Computed values

In experiments on B2 Cd2 O5 (P-1), the volume is 11.68 Å³/atom (293 K, diffraction). With DFT (PBE), we obtain for B2 Cd2 O5 (P-1, #2) a volume of 12.3 Å³ per atom.
Calculations on a 2D form of Bi3 Br3 Pt4 Tl2 with HSE06@PBE (remark: doubtful) yield an ionization potential of 5.63 eV.
With WC, we obtain for PdRh3 (Pm-3m) (remark: doubtful) a mean Fermi velocity of 3.055 10⁵ m/s.
Calculations on NaAlTe2 (I4/mcm) with DFT-LDA yield an elastic constant C11 of 31.28 GPa, an elastic constant C12 of 32.10 GPa, an elastic constant C13 of 12.44 GPa, an elastic constant C33 of 85.29 GPa and an elastic constant C44 of 13.34 GPa.
With r2SCAN meta-GGA, we obtain for Au3 Ge1 (Fm-3m, #225) (10 GPa) a density of states within about 0.2 eV of the Fermi level of 0.163 states/eV per atom and a mean Fermi velocity of 12.91 10⁵ m/s.
Calculations on Bi1 Ge1 Sb1 Se4 (I-4m2, #119) with DFT (PBE) yield an energy of formation of -0.19 eV per atom.
Calculations on As1 Ga1 In3 N3 (Pm, #6) (-2.4% [100] uniaxial strain) with DFT-LDA yield a volume of 16.6 Å³ per atom.
Calculations on Ag1 La3 S7 Si1 (P6_3, #173) with HSE06@PBE yield a calculated smallest direct gap of 3.572 eV.
Calculations on As3 Ga1 In2 (P3m1, #156) with PET-OMAD-S (machine-learned potential) yield a bulk modulus of 55 GPa.
Calculations on alpha-BeCl2 (Ibam) (-1% biaxial strain in the (100) plane) with GW (G0W0 from PBE) yield a calculated smallest direct gap of 9.454 eV.
Calculations on Li2 O7 Sr1 Ta2 (I4/mmm, #139) (in the unit cell of Li2CaTa2O7) with r2SCAN meta-GGA yield a mean distance to the nearest neighbour of 2.028 Å and a mean distance from the Sr site to its 12 nearest neighbours of 2.751 Å.
With HSE06 hybrid DFT, we obtain for Cl1 Cu3 S3 Te1 (R3m, #160) (shear strain of +1.5% between the [1-100] and [11-20] directions) a calculated smallest direct gap of 1.810 eV.
With DFT-LDA, we obtain for NiAg11Sn3Sb (Pm) (-3% biaxial strain in the (100) plane) a density of states within about 0.4 eV of the Fermi level of 0.327 states/eV per atom.
With r2SCAN meta-GGA, we obtain for NaSb (Fm-3m) a density of states within about 0.2 eV of the Fermi level of 1.095 states/eV per atom, a mean Fermi velocity of 5.123 10⁵ m/s and an energy relative to the P21/c structure of 655.0 meV/atom.
Calculations on La2AlFeO6 (P4/mmm) with DFT (PBE) yield a density of states within about 0.2 eV of the Fermi level of 0.277 states/eV per atom, a spin polarisation near the Fermi level of -56.96 % and a largest spin moment on one atom of 2.112 μB.
Calculations on Fe1 Ni6 Pt1 (P4/mmm, #123) with DFT (PBEsol) yield a density of states within about 0.2 eV of the Fermi level of 1.237 states/eV per atom, a spin polarisation near the Fermi level of -62.78 % and a largest spin moment on one atom of 2.780 μB.
With Tersoff (force field), we obtain for 2H-SiGe (-2.4% (0001) biaxial strain) a volume of 20.5 Å³ per atom.
With r2SCAN+rVV10, we obtain for O5 Ta2 (Cmmm, #65) (+1% (100) biaxial strain) (remark: doubtful) a mean electron mass of 0.43 electron masses.
Calculations on Ga2PSb (P-4m2) with PBE0 yield a calculated smallest direct gap of 1.256 eV.
With DFT (PBEsol), we obtain for Au1 Cd2 (Fm-3m, #225) a density of 10.45 g/cm³, a mean distance to the nearest neighbour of 2.792 Å, a lattice constant a of 6.449 Å and a mean distance from the Cd site to its 4 nearest neighbours of 2.792 Å.
Calculations on IrNi2Cu (I4/mmm) with SCAN (remark: doubtful: it includes the strain energy of another functional's geometry) yield an energy relative to the Pmmm order of -14.31 meV/atom.
As measured, unstrained Cr2O3 (corundum, R-3c) has an ordered moment of 2.8 μB (for Cr, neutron diffraction). With LAK, we obtain for alpha-Cr2O3 (+0.5% (0001) biaxial strain) a largest spin moment on one atom of 2.775 μB.
Calculations on HfMoS3Te (P3m1) with r2SCAN+rVV10 yield a density of states within about 0.2 eV of the Fermi level of 0.452 states/eV per atom.
With r2SCAN meta-GGA, we obtain for Al3 Pt2 (P-3m1, #164) a lowest optical phonon at the zone centre (negative if imaginary) of 112.5 cm⁻¹.